At the DFT (PBEsol) level, a (1 1 0)-oriented surface of Y12Cu5In (space group Immm) shows a work function φ of 3.4 eV. At the r2SCAN meta-GGA level, Ta3In (space group P4/mmm) shows a total magnetic moment per atom of 0.0 Bohr magnetons per atom. According to r2SCAN meta-GGA, the (112) surface of SrGa4 (space group I4/mmm) has a NH3 adsorption energy ΔE_ads in the molecular state from r2SCAN of -0.75 eV. At the HSE06 hybrid DFT level, La2Mn6Rh7WO24 (space group P-1) shows a calculated electronic band gap of 0.9 eV. According to r2SCAN meta-GGA, Pb2Zn(BO3)2 (space group C2/m) has a calculated electronic band gap of 3.2 eV. According to r²SCAN, at 300 K with vibrations, beta-AlF3 has a mean atomic volume at T = 300 K (r²SCAN, lattice vibrations included) of 12.42 Å^3/atom. In experiments on it, the volume is 12.36 Å³/atom (diffraction). At the a fit to the RPA's screening (on r²SCAN's bands) level, AgCd2InS4 (space group Pmn21) shows an inverse screening length μ of 1.22 Å⁻¹. At the r2SCAN meta-GGA level, a (0 0 1)-oriented surface of Hf3Te2 (space group I4/mmm) shows an E_ad of Cl using r²SCAN of -0.13 eV. According to r2SCAN meta-GGA, the (010) surface of PbZn2GeN4 (space group Pmn21) has an ionization potential of 5.6 eV. According to r2SCAN meta-GGA, high-temperature clinoenstatite (MgSiO3) (space group C2/c) has a hydrogenic donor binding energy of 199.9 meV, an orbit radius of a donor electron in the hydrogenic model of 5.8 angstrom and a total (electronic + ionic) dielectric constant ε_0 for screening of a point charge of 6.4. According to r2SCAN meta-GGA, FeCo4Al (space group P4/nmm) has a V/N of 11 Å^3/atom. At the DFT (PBEsol) level, Ba15Hf16GeO48 (space group R3m) shows a V/N of 14 Å^3/atom. At the r2SCAN meta-GGA level, TiCrC2 (space group R-3m) shows a density ρ of 5.45 g/cm³, an E_compound − E_competing phases of 66 meV/atom, a cohesive energy E_c of 6.27 eV atom⁻¹ and a density of states at the Fermi energy of 0.49 per eV per atom. At the r²SCAN+rVV10 level, a (11-26)-oriented surface of PbInTe2 (space group R-3m) shows a surface formation energy of 0.4 J/m^2. At the r2SCAN meta-GGA level, Mg8ZnN6 (space group C2/m) shows a formation energy of -0.7 eV atom⁻¹. According to r²SCAN+U+rVV10, SrCuO2(O2) (space group P-1) has a shear modulus G of 25 GPa and a Young's modulus of elasticity of 67 GPa. At the r2SCAN meta-GGA level, kingstonite (Rh3S4) (space group C2/m) shows a density ρ of 6.48 g/cm³, an E_compound − E_competing phases of -9 meV/atom, a cohesive energy E_c of 4.64 eV atom⁻¹ and a density of states at the Fermi energy of 0.21 per eV per atom. According to HSE06 hybrid DFT, NiSnCl6 (space group P-31c) has a calculated lowest direct bandgap of 4.13 eV and a calculated band gap including spin-orbit coupling of 4.12 eV. At the r2SCAN meta-GGA level, Cu2HgSiSe2S2 (space group C2) shows a V/N of 21 Å^3/atom. At the r2SCAN meta-GGA level, monoclinic BaBiO3 (space group C2/m) shows a formation energy E_f of the most favorable swap defect between two different elements of 1.86 eV. At the r²SCAN+rVV10 level, Sc3GaO6 (space group R-3) shows a B_0 of 193 GPa. According to r2SCAN meta-GGA, FeAl35As36 (space group P-3m1) (nonmagnetic calculation) has a density ρ of 4.75 g/cm³, a cohesive energy E_c of 3.53 eV atom⁻¹ and a density of states at the Fermi energy of 0.173 per eV per atom. At the DFT (PBEsol) level, HfCoAs (space group Pnma) shows a B_0 of 198 GPa. At the r²SCAN+U+rVV10 level, a (0 1 0)-oriented surface of ZnWO4 (space group P2/c) shows an ionization potential of 7.4 eV.